B<sub>6</sub>Ce (space group Pm-3m)
functional: r²SCANh
unit cell dimension a: 4.132 Å
measured: a = 4.13 Å (D2_1 (CaB6 type))

alpha-FeP<sub>4</sub> (space group P2<sub>1</sub>/c)
functional: AM05
formation enthalpy: -0.49 eV/atom

orthorhombic CaO<sub>3</sub>Zr (space group Pnma)
functional: HSEsol
computed band gap: 5.67 eV

ErFeO<sub>3</sub> (space group Pnma)
functional: revPBE
high-frequency relative permittivity: 10.4

pyrite FeS<sub>2</sub>, geometry optimized with r2SCAN
functional: HSE
computed band gap: 2.23 eV

haydeeite (Cl<sub>2</sub>Cu<sub>3</sub>H<sub>6</sub>MgO<sub>6</sub>)
functional: r²SCAN+rVV10
energy required to separate the solid into free neutral atoms: 3.90 eV/atom

Cs<sub>2</sub>Ge<sub>3</sub>Te<sub>8</sub>Zn (space group P2<sub>1</sub>2<sub>1</sub>2<sub>1</sub>)
functional: r²SCAN+rVV10, corrected for spin-orbit coupling
formation enthalpy: -0.49 eV/atom

B<sub>6</sub>Eu (space group Pm-3m)
functional: rVV10
unit cell dimension a: 4.152 Å
measured: a = 4.185 Å (single crystal)

zircon-type O<sub>4</sub>VYb
functional: LDA
spin moment of ytterbium: 0.83 μB

hcp Tc
functional: HSE06+D3
bulk elastic modulus: 369 GPa
measured: bulk modulus = 281 GPa (hcp, polycrystal, 298 K)

BBe<sub>4</sub> (space group P4/nmm)
functional: rev-vdW-DF2
unit cell dimension a: 3.340 Å
length of lattice vector c: 7.001 Å
measured: a = 3.365, c = 7.05 Å (tetragonal)

dreyerite (BiO<sub>4</sub>V)
functional: r²SCAN+rVV10
energy required to separate the solid into free neutral atoms: 5.30 eV/atom

EuLiPSe<sub>4</sub> (space group Ama2)
functional: HSE06+D3
computed smallest direct band-gap energy E<sub>g</sub>,dir: 1.37 eV
measured: optical gap = 2.0 eV (at an unstated temperature)

monoclinic CuF<sub>2</sub>
functional: vdW-DF2
formation enthalpy: -1.81 eV/atom
measured: formation enthalpy = -1.83 eV/atom (298 K)

CrO<sub>4</sub>Pb (space group P2<sub>1</sub>/c)
functional: GGA-PBE
formation enthalpy: -1.69 eV/atom
measured: formation enthalpy = -225.2 kcal/mol (single crystal, 298 K)

fluorite-type H<sub>2</sub>Lu
functional: vdW-DF-cx
unit cell dimension a: 4.973 Å
measured: a = 5.033 Å (cubic fluorite-type, powder)

fluorite-type H<sub>2</sub>Ti
functional: vdW-DF3-opt2
unit cell dimension a: 4.398 Å
measured: a = 4.43 Å (δ hydride, face-centered cubic, stoichiometry close to H2Ti)

3R-Cl<sub>2</sub>Zr
functional: HSE
computed band gap: 1.47 eV

As<sub>2</sub>K<sub>3</sub>S<sub>8</sub>Sm (space group C2/c)
functional: RPBE
remark: 4f levels left out
computed band gap: 1.81 eV
measured: band gap = 2.2 eV (UV/vis/NIR spectroscopy)

Tl2Hg3Te4 (space group C2/c)
functional: SCAN
atomic volume: 33.2 Å³/atom
measured: volume = 31.42 Å³/atom (293 K, diffraction)

IO<sub>7</sub>Sb<sub>5</sub> (space group P2<sub>1</sub>/c)
functional: r²SCAN+D3
formation enthalpy: -1.33 eV/atom

delafossite CoO<sub>2</sub>Pd
functional: BLYP
elastic stiffness constant C<sub>33</sub>: 460 GPa
elastic stiffness constant C<sub>44</sub>: 59.5 GPa
elastic stiffness constant C<sub>66</sub>: 89.3 GPa

BaMn<sub>2</sub>P<sub>2</sub> (space group I4/mmm)
functional: BLYP
isotropic shear modulus: 30.0 GPa
E (polycrystalline average): 74.5 GPa
ν<sub>iso</sub>: 0.244
elastic stiffness constant C<sub>11</sub>: 112 GPa
elastic stiffness constant C<sub>12</sub>: 13.1 GPa
elastic stiffness constant C<sub>13</sub>: 26.6 GPa

ZrSiO4 (space group I41/amd)
functional: r²SCAN
unit cell dimension a: 6.615 Å
length of lattice vector c: 5.980 Å
measured: a = 6.604, c = 5.979 Å (zircon, synthetic)

GeMnP<sub>2</sub> (space group I-42d)
functional: r²SCAN+D3
remark: D3 may have made this false
atomic volume: 20.2 Å³/atom

Ba<sub>2</sub>BiInS<sub>5</sub> (space group Cmc2<sub>1</sub>), after r2SCAN+rVV10 structural relaxation
functional: HSE
computed smallest direct band-gap energy E<sub>g</sub>,dir: 2.76 eV

C15 YFe2 (space group Fd-3m)
functional: B3LYP
formation enthalpy: 0.06 eV/atom

hcp Tm (space group P63/mmc)
functional: GGA-PBE
longitudinal velocity of sound: 3.06 km s⁻¹
transverse speed of sound: 1.82 km s⁻¹
characteristic Debye temperature Θ: 193 K
measured: longitudinal speed of sound = 3.02 km/s, transverse speed of sound = 1.77 km/s, Debye temperature = 200 K (low-temperature limit)

hexagonal La2O2S (space group P-3m1), on the r2SCAN structure
functional: CAM-B3LYP
computed band gap: 7.06 eV

FeSi-type CrSi
functional: HSE06+D3
spin moment of chromium: 2.82 μB

Ag<sub>2</sub>O<sub>4</sub>W (space group Pnn2)
functional: LDA
remark: the highest polar mode's
zone-center TO phonon frequency: 880 cm^-1

rock-salt MgS (space group Fm-3m)
functional: SCAN
atomic volume: 17.4 Å³/atom
measured: volume = 17.61 Å³/atom (diffraction)